Simulation summary

Calculations on CdAg2GeS4 (space group I-42m) with GGA-PBEsol yield an atomic volume of 22.3 Å³/atom. With GGA-PBEsol, we obtain for Mg4PbS3Se2 (space group C2/m) a theoretical band gap of 1.77 eV. Calculations on Ag3PtTa2 (space group R-3m) with r²SCAN-L (remark: doubtful: it includes the strain energy of another functional's geometry) yield an enthalpy of formation of 0.47 eV atom⁻¹. Calculations on WLaN3 (space group Cmcm) with HSE yield a theoretical band gap of 2.14 eV. In the lab, WLaN3 (R3c) shows a band gap of 1.2 eV (powder). Calculations on NbPtCu4 (space group F-43m) (+0.8% biaxial strain in the (110) plane) with HSE yield an atomic volume of 13.1 Å³/atom. Calculations on Au2CrO2 (space group P-3m1) (+1% biaxial strain in the (0001) plane, other dimensions held) with r²SCAN+rVV10 (remark: doubtful) yield a density of states within about 0.2 eV of the Fermi energy of 0.359 states/eV per atom. Calculations on Ga2Cu3Ag (space group P3m1) with HSE (remark: doubtful: it includes the strain energy of another functional's geometry) yield an enthalpy of formation of 0.02 eV atom⁻¹. With HSE, we obtain for Pd2YAg (space group P4/mmm) a lowest zone-center optical phonon frequency (negative if imaginary) of 104.6 cm-1. Calculations on OsAsSb (space group Pmn21) with GGA-PBEsol yield a bulk modulus B0 of 163 GPa. Calculations on ordered Sn0.625Si0.375 (space group Cm) with SG4 yield an atomic volume of 28.5 Å³/atom. With HSE, we obtain for TiPt2Ni (space group I4/mmm) (remark: doubtful: it includes the strain energy of another functional's geometry) an enthalpy of formation of -0.85 eV atom⁻¹. Calculations on Mo6V (space group R-3m) with PET-OMat-S (machine-learned potential) yield an enthalpy of formation of -0.06 eV atom⁻¹.